Simulation summary

formula; space group; case; measured; functional; average volume per atom [Å3/atom]
rutile GeO2; P42/mnm; +2% uniaxial strain along [110]; unstrained GeO2 (P42/mnm): volume 9.23 Å³/atom (diffraction); r2SCAN+D3(BJ); 9